## tetragonal Li₂ClF in P4/mmm
LDA results
mean atomic volume: 12.1 Å^3/atom

## rocksalt LiF
r²SCAN results
mean atomic volume: 7.9 Å^3/atom
expt.: volume 8.17 Å³/atom (diffraction)

## AlB2-type ScB₂ in P6/mmm, at p = 1.5 GPa
GGA-PBEsol results
mean atomic volume: 9.8 Å^3/atom
expt.: ScB2 (P6/mmm) at ambient pressure: volume 10.08 Å³/atom (diffraction)

## rhombohedral NaTaN₂ (sodium tantalum nitride) in R3̄m, -1.6% (112̄0) biaxial strain
r²SCAN results
mean atomic volume: 11.6 Å^3/atom

## trigonal Ga₃P₂Sb in P3m1
r²SCAN+D3(BJ) results
mean atomic volume: 22.6 Å^3/atom

## PtS in P42/mmc, at 2.5 GPa
GGA-PBE results
mean atomic volume: 18.7 Å^3/atom
expt.: PtS (P42/mmc) at ambient pressure: volume 18.36 Å³/atom (diffraction)

## hexagonal Hf-Be compound HfBe₇ in P6̄m2
PET-OMAD-S (machine-learned potential) results
mean atomic volume: 10.5 Å^3/atom

## alpha-GeTe in R3m, at p = 4 GPa
GGA-PBE results
mean atomic volume: 26.1 Å^3/atom
expt.: GeTe (Fm-3m) at ambient pressure: volume 27.27 Å³/atom (diffraction)

## monoclinic ordered CdTe₀.₂₅Se₀.₇₅ in Cm
bond-order (force field) results
mean atomic volume: 29.0 Å^3/atom

## fluorite-type Ga₂Pt
GGA-PBE results
mean atomic volume: 18.1 Å^3/atom
expt.: volume 17.21 Å³/atom (diffraction)

## cubic Ni₃CdP (nickel cadmium phosphide) in Pm3̄m
MACE-MPA-0 (machine-learned potential) results
mean atomic volume: 14.7 Å^3/atom

## cubic Ti-W-Mo-Ni compound TiWMoNi in F4̄3m
EAM (force field) results
mean atomic volume: 15.3 Å^3/atom

## hexagonal KCuP (potassium copper phosphide) in P6₃/mmc
r²SCAN results
mean atomic volume: 22.6 Å^3/atom

## LiAg in P4/mmm, 3 + 3 superlattice
GGA-PBEsol results
mean atomic volume: 16.7 Å^3/atom
expt.: LiAg (Pm-3m): volume 15.90 Å³/atom (diffraction)

## orthorhombic ordered Hf₀.₅Ti₁.₅N in Amm2
GGA-PBE results
mean atomic volume: 13.2 Å^3/atom

## antifluorite Na₂O, at p = 7.5 GPa
PET-OMAD-S (machine-learned potential) results
mean atomic volume: 12.5 Å^3/atom
expt.: Na2O (Fm-3m) at ambient pressure: volume 14.25 Å³/atom (diffraction)